MS-PBEl predicts that RuRh2In2Ga (I4/mmm) has a V/N of 15.4 Å^3/atom.

DFT (r2SCAN) gives NaPrSe2 (R-3m) an electronic DOS in a window of about ±0.2 eV centered on the Fermi energy of 0.802 states/eV per atom, a Fermi-surface average of vF of 0.442 10⁵ m/s, a spin polarization P close to the Fermi level of 100 % and a highest spin magnetic moment among all atomic sites of 2.031 Bohr magnetons.

r2SCAN0 predicts that Te2Se (R3m) has a calculated band gap Eg of 1.43 eV.

r2SCAN0+SOC gives NaInHfF6 (P312) a calculated lowest direct bandgap of 6.181 eV.

PET-OMat-S (machine-learned potential) predicts that InGa2BAs2P2 (Cm) has a V/N of 21.0 Å^3/atom.

rVV10 predicts that P (R-3m) (at 6 GPa) has a V/N of 19.9 Å^3/atom. Experiment gives P (Cmce) at ambient pressure a volume of 19.03 Å³/atom (293 K, diffraction).

PET-OMAD-S (machine-learned potential) gives Ba3Sr3S2Se4 (C2) a formation enthalpy of -2.07 eV atom⁻¹.

DFT (r2SCAN) predicts that LaYCu2O4 (P-6m2) (2 + 2 superlattice) has a V/N of 16.7 Å^3/atom.

MS2 predicts that LiYTe2 (P3m1) has a me* of 0.62 m_e.

DFT (LDA) gives B4SbAs3 (P-43m) (remark: doubtful: it includes the strain energy of another functional's geometry) an alloy formation enthalpy from the F-43m parent compounds BAs and BSb of 50.65 meV per atom.

DFT (r2SCAN) gives TaRu3Si2 (P4/mmm) a formation enthalpy of -0.59 eV atom⁻¹.

PET-OMat-S (machine-learned potential) gives La2PdGa (P4/mmm) a frequency of the lowest Γ-point optical mode (negative values denote imaginary frequencies) of 60.20 cm-1.

DFT (PBEsol) predicts that Rb2NbSeBr4Cl (I4mm) (remark: doubtful) has a me* of 1.18 m_e.

hybrid DFT (HSE06) gives Rh8CoNi (P2/m) a calculated band gap Eg of 0.00 eV.

hybrid DFT (HSE06) gives Ga2AlB3N2P4 (Cm) (biaxially strained by +1.5% in the (001) plane) a calculated lowest direct bandgap of 1.079 eV, a total energy per atom referenced to zero strain of 5.335 meV per atom and an average in-plane stress (tensile positive) of 4.267 GPa.

DFT (r2SCAN) gives Zn4InGaO7 (P6_3/mmc) (biaxially strained by -1.2% in the (0001) plane) a frequency of the lowest Γ-point optical mode (negative values denote imaginary frequencies) of 25.00 cm-1, a direction-averaged optical dielectric constant of 4.130 and a directionally averaged long-wavelength refractive index of 2.032.

hybrid DFT (HSE06) gives HfTiAu2 (P4mm) a frequency of the lowest Γ-point optical mode (negative values denote imaginary frequencies) of 101.0 cm-1.

DFT (r2SCAN) predicts that Cd5SeTe4 (I-4m2) has a hole effective mass mh* harmonically averaged over directions of 0.222 m_e.

PET-OMat-S+D3(BJ) (machine-learned potential) gives Al2S2IBr (Cm) (applied [010]–[100] shear of +3.6%) a total energy per atom referenced to zero strain of 1.027 meV per atom and a shear stress σs of 0.331 GPa.

DFT (r2SCAN) predicts that ZnAl3 (C2/m) has a resistivity ρ at 300 K of 3.7 μΩ cm.

DFT (PBEsol) predicts that ZrTaSi (P-62m) has a V/N of 17.5 Å^3/atom.

MACE-MPA-0 (machine-learned potential) gives Nb3Ni2 (I4/mmm) a V/N of 15.3 Å^3/atom.

DFT (PBEsol) predicts that MgCN2 (Pnma) (at 6 GPa) has a calculated lowest direct bandgap of 4.303 eV.

DFT (r2SCAN) predicts that SrAlF6 (Fm-3m) (biaxially strained by +3.6% in the (001) plane) (remark: without LO-TO splitting) has an ω_max(Γ) of 613 cm-1.